Computed values

compound	space group	functional	remark	longitudinal speed of sound in a polycrystal [km/s]	transverse speed of sound in a polycrystal [km/s]	elastic Debye temperature [K]	experiment
ScSb	P213	PBEsol	-	4.604	2.548	298.2	-
Pt7Co	Fm-3m	HSE06	doubtful	4.431	2.248	304.7	-
LiVPtZn	F4̄3m	N12	-	4.971	2.717	382.0	-
MnCd₂	P4/mmm	PBEsol	not the ground state	3.706	1.990	239.4	-
ZnTiH₆	Fm3̄m	vdW-DF	doubtful: the cell is unstable against strain in DFT	5.753	3.067	444.4	-
Fe2CoGe	F-43m	MACE-MPA-0 (machine-learned potential)	-	6.045	3.044	445.8	-
CoIr₄Zn	P4/mmm	rVV10	-	4.832	2.670	365.7	-
Np	P4/nmm	r²SCAN	-	3.889	2.119	267.7	Np (Pnma): longitudinal speed of sound 3.34 km/s (polycrystal, 298 K, Ultrasonic pulse overlap), transverse speed of sound 2 km/s (polycrystal, 298 K, Ultrasonic pulse overlap); Np (α, Pnma): Debye temperature 188 K
HfZrIr₂Co₂In₂	P4̄m2	r²SCAN	-	4.678	2.446	320.5	-
Rh7Sn	Fm-3m	PET-OMat-S (machine-learned potential)	-	5.607	3.091	418.6	-
FeAlSn	I4mm	PBEsol	-	5.358	2.898	388.5	-
FeCo₂Pt₅Ni₂	P2/m	PBEsol	-	4.973	2.653	375.1	-
Fe₃Ni	P4/mmm	r²SCAN	-	6.077	3.179	468.4	-
Ca₃CoO	Pm3̄m	HSE06	doubtful	5.535	3.264	382.0	-
CoMn₇	Fm3̄m	SevenNet-0 (machine-learned potential)	not the ground state	6.268	2.520	383.7	-
SrPd5	F-43m	PET-OMat-S (machine-learned potential)	-	3.946	1.808	229.4	-